First-principles data

orthorhombic ZrTiN (space group Pmn21); PET-OMat-S (machine-learned potential); lowest ω_opt(Γ) (< 0 if imaginary): 91.36 cm-1
rhombohedral BiAsSeTe2 (space group R3m), on the lattice of BiSbSeTe2; PET-MAD-S 1.6+D3(BJ) (machine-learned potential); lowest ω_opt(Γ) (< 0 if imaginary): 20.06 cm-1
ω-Ti; GFN1-xTB (tight binding); lowest ω_opt(Γ) (< 0 if imaginary): -44.81 cm-1
hexagonal TiReGe (space group P-62m); SevenNet-0 (machine-learned potential); lowest ω_opt(Γ) (< 0 if imaginary): 62.95 cm-1
tetragonal CsO2 (space group I4/mmm), -2% biaxial strain in the (001) plane; SevenNet-l3i5 (machine-learned potential); lowest ω_opt(Γ) (< 0 if imaginary): 100.2 cm-1
cubic LiCaPbNbO6 (space group F-43m); MACE-MPA-0 (machine-learned potential); lowest ω_opt(Γ) (< 0 if imaginary): -246.0 cm-1
hexagonal GaP (space group P63/mmc); rev-vdW-DF2; lowest ω_opt(Γ) (< 0 if imaginary): -128.6 cm-1
orthorhombic TiCuAl4 (space group Cmme); PET-MAD-S 1.6 (machine-learned potential); lowest ω_opt(Γ) (< 0 if imaginary): 55.47 cm-1
orthorhombic BaSrHfNbO6 (space group Pmmm); vdW-DF2; lowest ω_opt(Γ) (< 0 if imaginary): -44.12 cm-1
trigonal ordered Mg0.25Zn0.75O (space group P3m1), +2.4% biaxial strain in the (0001) plane, other dimensions held; PBE; lowest ω_opt(Γ) (< 0 if imaginary): 76.84 cm-1
graphite (C) (space group P63/mmc), +1% biaxial strain in the (0001) plane; GFN1-xTB (tight binding) (remark: doubtful: differences from other cells or methods may come from unequal k-meshes, smearings or other settings); lowest ω_opt(Γ) (< 0 if imaginary): -28.29 cm-1
Al4AsPO3 (space group P-6m2); MACE-MPA-0 (machine-learned potential); lowest ω_opt(Γ) (< 0 if imaginary): -321.7 cm-1
CoBrCl, sheet; PBEsol (remark: doubtful); lowest ω_opt(Γ) (< 0 if imaginary): -74.74 cm-1
Ag3BSe3 (space group R-3c); SevenNet-0 (machine-learned potential) (remark: doubtful: it relaxed to a cell whose proportions differ from the given one's by over 8%); lowest ω_opt(Γ) (< 0 if imaginary): 25.29 cm-1
trigonal ordered Cd0.5Hg0.5Te (space group P3m1); MACE-MPA-0+D3(BJ) (machine-learned potential); lowest ω_opt(Γ) (< 0 if imaginary): 22.17 cm-1
GaAlN2 (space group Cm); PBE; lowest ω_opt(Γ) (< 0 if imaginary): 151.6 cm-1; average electronic part of the relative permittivity: 5.191; direction-averaged n(0): 2.278 [experiment: Al0.5Ga0.5N (alloy, P63mc): electronic permittivity 4.4 (film, in the basal plane, infrared ellipsometry)]